Compound, Symmetry, Case, Theory, Remark, Result, expt.
Ge-I(001), -, 13.0 Å thick hydrogen-passivated film, GGA-PBE, -, electron affinity (EA) 3.99 eV, -
ordered Cd₀.₅Zn₀.₅S, P3m1, "neutral Li in an interstitial position (Liᵢ), 36-atom simulation cell, with respect to the elemental phases", r²SCAN, doubtful, formation energy 0.35 eV, -
β-Ge₃N₄, -, "Si dopant on a Ge site (Si_Ge), substitution level 1/12", GGA-PBEsol, -, unit-cell parameter a 8.011 Å; lattice constant c 3.068 Å; ⟨d⟩ from the doped site to its 4 NNs 1.751 Å; relative change in mean atomic volume -1.347 %, -
hcp Al(101̄0), -, 4.9 Å thick film, PW91, -, density of states within about 0.4 eV of the Fermi energy 0.487 states/eV per atom, -
GeSiCSn, R3m, "neutral Sn-on-Si antisite, 28-atom cell, from the pure elements", GGA-PBEsol, -, formation energy 1.30 eV, -
WSiC2, Pmn21, "(010) surface, 19.9 Å film", GGA-PBEsol, -, minimum atomic pair distance r_min 1.861 Å, -
CdZnTe2, R3m, "(11-20) surface, 6.6 Å film", RPBE, doubtful: it includes the strain energy of another functional's geometry, E_surf 0.19 J/m², -
BaPbTi₂O₆, I4mm, -, GGA-PBE, -, formation energy from the elements -2.71 eV per atom, -
K₂NiF₆, Fm3̄m, -, MS2, -, formation energy from the elements -2.32 eV per atom, "formation enthalpy = -1963 kJ/mol (at 298 K, by solution calorimetry)"
Sc₂AlInSi₄O₁₄, C2, -, SevenNet-0 (machine-learned potential), -, maximum zone-centre phonon frequency ω_max of the modelled cell 1095 1/cm; mixing energy relative to ScInSi₂O₇ and ScAlSi₂O₇ in the C2 structure 12.67 meV atom⁻¹, -
MgZn3O4, I-42m, "neutral Mg-on-Zn antisite (site 1 of 2), 32-atom cell", GGA-PBE, -, average outward displacement of the defect's nearest neighbors -0.022 Å; largest displacement magnitude among host-lattice atoms 0.022 Å, -
Cu₃Ni₃Se₅S, P3m1, -, GGA-PBE, doubtful: it includes the strain energy of another functional's geometry, formation energy from the elements -0.13 eV per atom, -
CsCaH₃, R3̄m, "neutral O in an interstitial position (Oᵢ), -1% biaxial epitaxial strain on (111) (ordered-phase indexing), 45-atom simulation cell, elemental phases as reference", DFT-LDA, -, formation energy -4.15 eV, -
B₂NP, R3m, "neutral B antisite on the P site (B_P), 28-atom simulation cell, with respect to the elemental phases", WC, doubtful: it includes the strain energy of another functional's geometry, formation energy 0.73 eV, -
MgZn₂O₃(001), Immm, 4.5 Å thick film, rigid-ion Morse (force field), -, E_surf 2.02 J/m², -
GeBi₂S₂Te₂, R3m, "freestanding sheet, 1-layer slab", rVV10, -, avg. NN distance r_NN 2.886 Å; out-of-plane distance between the outermost atoms 11.06 Å; unit-cell parameter a 4.192 Å, -
Ge11Si4C, Pm, -, GGA-PBE, -, density of states within about 0.4 eV of the Fermi energy 0.083 states/eV per atom, -
InBNSb(112̄0), P3m1, 7.2 Å thick film, r²SCAN, -, ionization energy 4.43 eV, -
Na₃Sn, I4/mmm, -, PET-OMAD-S (machine-learned potential), -, volume 27.4 Å³ per atom, -
Si₅C₃, -, freestanding sheet, GGA-PBE, -, ionization energy 4.85 eV, -
SbAs, R3m, -, SCAN, -, maximum zone-centre phonon frequency ω_max of the modelled cell 206.5 1/cm, -
AlB3N4, -, sheet, GGA-PBEsol, -, formation energy from the elements -0.93 eV per atom, -
Mo₃TlSe₃, P6₃/m, -, MACE-MPA-0 (machine-learned potential), -, formation energy from the elements -0.50 eV per atom, -
ScTiN2, P3m1, "S substituting for N (site 1 of 6), 16.7% S", MS2, -, density of states within about 0.4 eV of the Fermi energy 0.306 states/eV per atom, -